- Sb4N6O (Pnnm): DFT (PBEsol) (remark: doubtful) ⟨ε_∞⟩ 5.044, static refractive index n(0) averaged over directions 2.246
- Ga2PAs (P4/mmm), on the lattice of In2PAs: rVV10 average v_F 6.517 10⁵ m/s
- Ru3Ga (Fm-3m): DFT (PBEsol) density of states within about 0.2 eV of the Fermi energy 0.901 states/eV per atom, average v_F 2.318 10⁵ m/s, near-E_F spin polarization -13.23 %, polycrystalline shear modulus in the Voigt-Reuss-Hill approximation 58.69 GPa, E_VRH 164.1 GPa, C11 285.9 GPa
- TaVAu4Ni2 (C222): PET-OMat-S (machine-learned potential) polycrystalline shear modulus in the Voigt-Reuss-Hill approximation 33.53 GPa, E_VRH 94.40 GPa, ν (Hill average) 0.407, longitudinal sound velocity v_l (polycrystalline) 3.756 km s⁻¹, transverse sound velocity v_t of the polycrystalline aggregate 1.484 km s⁻¹, Debye temperature derived from elastic moduli 200.8 K
- FeCo6Pt7 (C2/m): DFT (PBEsol) enthalpy of formation -0.10 eV per atom
- cobalt phosphoselenide (P21/c): PBEsol+DMFT largest screened d-shell local moment in the paramagnetic phase 0.000 Bohr magnetons, largest instantaneous d-electron local moment 1.310 Bohr magnetons
- TiWAs (P-62m): MS-B86bl (remark: doubtful: it includes the strain energy of another functional's geometry) enthalpy of formation -0.46 eV per atom
- LuSeH (P-6m2): WC median photon energy of the optical transitions 5.072 eV
- CaPbSeS (P4mm): DFT (PBEsol) C13 17.56 GPa, C33 134.2 GPa, C44 19.23 GPa, ν (Hill average) 0.263, longitudinal sound velocity v_l (polycrystalline) 4.128 km s⁻¹, transverse sound velocity v_t of the polycrystalline aggregate 2.342 km s⁻¹
- Li3MgW2Pd18 (I4mm): DFT (PBEsol) V/N 14.4 Å³ per atom
- TiMo2TaSi4 (Pmm2): AM05 (remark: doubtful) density of states within about 0.2 eV of the Fermi energy 0.438 states/eV per atom
- TiSiO4 (F-43m): DFT (PBEsol) polycrystalline shear modulus in the Voigt-Reuss-Hill approximation 25.95 GPa, E_VRH 72.47 GPa, C11 139.4 GPa, C12 105.1 GPa, C44 34.20 GPa
- CoFe (P-3m1): DFT (PBEsol) V/N 10.9 Å³ per atom; vs measured: CoFe (Pm-3m): volume 11.66 Å³/atom (diffraction)
- CuSnCl3 (Pm): MACE-MPA-0 (machine-learned potential) enthalpy of formation -0.87 eV per atom
- Ag2MgSnSe2Te2 (C2): optPBE-vdW V/N 31.6 Å³ per atom
- CuHS (Aem2): rev-vdW-DF2 electron effective mass m* 0.26 m_e